DFT results

Compound, Symmetry, Case, Method, V/N [Å³/atom], experimental value
Ti2ZrHfO8, #21, -, vdW-DF, 13.4, -
WTi, #221, -, GGA-PBEsol, 15.6, -
SnZrBa2O6, #225, 8 GPa, GGA-PBEsol, 13.6, -
Nb2Pd3Se8, #55, (001) in-plane biaxial strain of -2%, GGA-PBEsol, 21.4, -
tetrataenite (NiFe), -, -, PBE+rVV10L, 11.2, volume 11.49 Å³/atom (diffraction)
NbVSe4, #65, (001) in-plane biaxial strain of -2%, GGA-PBEsol, 20.7, -
Ag3NaCl2Br2, R-3m, at 1 GPa, GGA-PBE, 23.1, -
Ga4Al3As6Bi, #119, -, GFN1-xTB (tight binding), 25.0, -
NiPdGe, #156, (0001) in-plane biaxial strain of +0.8%, GGA-PBE, 14.2, -
VTa5C3N3, #44, -, PET-OMat-S (machine-learned potential), 11.6, -
TiSiC2, P63mc, -, GGA-PBE, 11.8, -
GaCuRe2, #123, -, PET-OMat-S (machine-learned potential), 13.9, -
WMoAl10, P312, -, PET-OMAD-S (machine-learned potential), 15.1, -
rock-salt indium arsenide, -, -, SevenNet-0 (machine-learned potential), 23.8, InAs (F-43m): volume 27.79 Å³/atom (diffraction)
2H delafossite copper indium oxide, -, -, SevenNet-l3i5+D3(BJ) (machine-learned potential), 13.8, CuInO2 (R-3m): volume 13.60 Å³/atom (diffraction)
cubic cesium silver indium bromide, -, -, r2SCAN meta-GGA, 33.9, -
InB2N3, #36, (100) in-plane biaxial strain of -0.75%, PET-OMAD-S (machine-learned potential), 8.2, -
hafnium oxide, #137, (110) in-plane biaxial strain of -2%, GGA-PBEsol, 10.4, unstrained HfO2 (P21/c): volume 11.53 Å³/atom (diffraction)
V4HfN5, #87, -, r2SCAN meta-GGA, 9.4, -
Al4HfZrC5, R3m, -, PET-OMAD-S (machine-learned potential), 11.8, -
vanadium pentoxide, #65, -, AM05, 11.3, "V2O5 (Pmmn): volume 12.80 Å³/atom (292 K, diffraction)"
Pb5C3Ge2, #156, 1.5 GPa, GGA-PBEsol, 22.0, -
SnAsF, F-43m, at 1.5 GPa, GGA-PBE, 19.7, -
L21 Ni2MnSi, -, -, DFT-LDA, 10.7, -
rock-salt hafnium nitride, #225, -, GGA-PBE, 11.5, volume 11.53 Å³/atom (diffraction)
c-titanium disulfide, -, 8 GPa, GGA-PBE, 17.4, TiS2 (C2/m) at ambient pressure: volume 39.12 Å³/atom (diffraction)
wurtzite magnesium oxide, -, -0.8% [1-100] uniaxial strain, MACE-MPA-0+D3(BJ) (machine-learned potential), 11.8, "unstrained MgO (Fm-3m): volume 9.35 Å³/atom (300 K, diffraction)"
Ga3In4N6As, #160, -, PET-OMat-S (machine-learned potential), 15.9, -
zinc tin nitride, #187, -, optB88-vdW, 14.3, -
La2CoSiO6, P4/mmm, -, GGA-PBEsol, 10.7, -
Ga3Te2S, #164, "P-3m1 ordering, 17% unlike pairs", GGA-PBEsol, 22.0, -
Co2Ag, #164, -, vdW-DF-cx, 12.8, -